Computed values

According to DFT-HSE06, Be2TeSe (space group Pna21, #33) has a computed direct gap E_g^dir of 3.44 eV, a ρ of 4.76 g/cm^3 and an energy relative to competing phases of 30 meV/atom. At the DFT-HSE06 level, KLuS2 (space group R-3m, #166) shows a computed direct gap E_g^dir of 4.21 eV. At the DFT-HSE06 level, LaB3O6 (space group P21/c, #14) shows a computed direct gap E_g^dir of 6.93 eV. According to DFT-HSE06, Rb2SrCl4 (space group C2, #5) has a computed direct gap E_g^dir of 6.21 eV. According to DFT-HSE06, Cs2PdF6 (space group Fm-3m, #225) has a computed direct gap E_g^dir of 4.66 eV. At the DFT-HSE06 level, Hf2IBr6 (space group P-1, #2) shows a computed direct gap E_g^dir of 1.20 eV. According to DFT-r2SCAN, CsLiY2O4 (space group R3m, #160) has a computed direct gap E_g^dir of 3.50 eV. At the DFT-HSE06 level, Na3BO3 (space group P21/c, #14) shows a computed direct gap E_g^dir of 5.31 eV. According to DFT-HSE06, Pb2MgTeO6 (space group R-3, #148) has a computed direct gap E_g^dir of 4.34 eV. According to r2SCAN+rVV10, Cs2PbI2Cl2 (space group I4/mmm) has a computed direct gap E_g^dir of 2.73 eV. In the lab, it shows an optical gap of 3.04 eV. According to r2SCAN+rVV10, Ag2MgBr4 (space group Fd-3m, #227) has a computed direct gap E_g^dir of 2.48 eV. According to DFT-HSE06, CsYZnTe3 (space group Cmcm, #63) has a computed direct gap E_g^dir of 2.14 eV. At the DFT-r2SCAN level, Zn4P6N12Te (space group I-43m) shows a computed direct gap E_g^dir of 5.04 eV. At the DFT-HSE06 level, NaBaSb (space group P-62m, #189) shows a computed direct gap E_g^dir of 1.37 eV. At the r2SCAN+rVV10 level, CdI2-type VCl2 shows a computed direct gap E_g^dir of 2.51 eV. According to HSE06+D3, Pb3(AsO4)Br3 (space group R3m, #160) has a computed direct gap E_g^dir of 4.65 eV, a ρ of 5.93 g/cm^3 and an energy relative to competing phases of 30 meV/atom. At the HSE06+D3 level, CuAlSiSe4 (space group I-4, #82) shows a computed direct gap E_g^dir of 2.36 eV, a ρ of 4.78 g/cm^3 and an energy relative to competing phases of 19 meV/atom. In the lab, CuAlSiSe4 (tetragonal) shows a density of 4.23 g/cm³. At the DFT-r2SCAN level, ZnBeS2 (space group Pna21, #33) shows a computed direct gap E_g^dir of 4.06 eV. At the DFT-HSE06 level, ErLuCl6 (space group C2/c) (remark: 4f levels left out) shows a computed direct gap E_g^dir of 6.15 eV. According to DFT-HSE06, BaPoO3 (space group Pnma, #62) has a computed direct gap E_g^dir of 4.59 eV. At the r2SCAN+rVV10 level, Ce2N2Te (space group C2/m) shows a computed direct gap E_g^dir of 0.71 eV. At the DFT-HSE06 level, Sc4O4SeS (space group P2/m, #10) shows a computed direct gap E_g^dir of 3.35 eV. According to DFT-HSE06, Sb3O4Cl (space group P2/c, #13) has a computed direct gap E_g^dir of 4.11 eV. According to DFT-r2SCAN, Bi5Cu3I12 (space group R3, #146) (spin-paired calculation) has a computed direct gap E_g^dir of 1.60 eV.